Compound	Symmetry	System	Functional	Remark	Result	observed
tetradymite-type Sb₂SeTe₂	-	neutral Sb vacancy defect, supercell size: 35 atoms	r²SCAN+D4	-	calculated largest eigenvalue gap in the neighborhood of the Fermi level 0.280 eV; calculated gap between the highest occupied and lowest unoccupied levels 0.000 eV	undoped Sb2SeTe2 (R-3m): band gap = 0.34 eV (296 K, optical transmission)
Mg₃MnO₄	C2/m, #12	neutral Mg on the Mn site, supercell size: 32 atoms	DFT (LDA)	-	calculated largest eigenvalue gap in the neighborhood of the Fermi level 1.225 eV; calculated gap between the highest occupied and lowest unoccupied levels 1.225 eV	-
tetragonal HfO₂	-	-	DFT (LDA)	-	calculated largest eigenvalue gap in the neighborhood of the Fermi level 4.494 eV; calculated gap between the highest occupied and lowest unoccupied levels 4.494 eV	HfO2 (phase not stated): band gap = 5.5 eV (approximate)
Ga₃Al₃As₅Sb	P3m1, #156	-	DFT-r2SCAN	-	calculated largest eigenvalue gap in the neighborhood of the Fermi level 0.324 eV; calculated gap between the highest occupied and lowest unoccupied levels 0.324 eV	-
Ge₃Si₃N₈	C2, #5	Ga incorporated on the Si sublattice (site 2 of 2), 1-in-6 replacement	DFT-HSE06	-	calculated largest eigenvalue gap in the neighborhood of the Fermi level 3.538 eV; calculated gap between the highest occupied and lowest unoccupied levels 0.000 eV; total magnetic moment per cell 1 μ_B; maximum spin magnetic moment on a single atom 0.084 μ_B	-
Ga₂AlN₃	P3m1, #156	neutral Al on the Ga site (site 3 of 4), supercell size: 36 atoms	DFT-PBE	-	calculated largest eigenvalue gap in the neighborhood of the Fermi level 2.296 eV; calculated gap between the highest occupied and lowest unoccupied levels 2.296 eV	Ga2AlN3 (alloy, P63mc): band gap = 4.09 eV (film, photoluminescence peak)
Li₆GeMoO₈	P2, #3	F incorporated on the O sublattice (next to 5 Li and 1 Mo), doped with 6.25% fluorine	HSE06@PBE	doubtful	calculated largest eigenvalue gap in the neighborhood of the Fermi level 2.219 eV	-
SiO₂	Ima2, #46	-	HSE06@PBE	-	calculated largest eigenvalue gap in the neighborhood of the Fermi level 7.444 eV; calculated gap between the highest occupied and lowest unoccupied levels 7.444 eV	SiO2 (phase not stated): band gap = 9.0 eV (indirect)
Mg₃AsSb	Pmm2, #25	-	DFT-PBE	-	calculated largest eigenvalue gap in the neighborhood of the Fermi level 0.406 eV; calculated gap between the highest occupied and lowest unoccupied levels 0.406 eV	-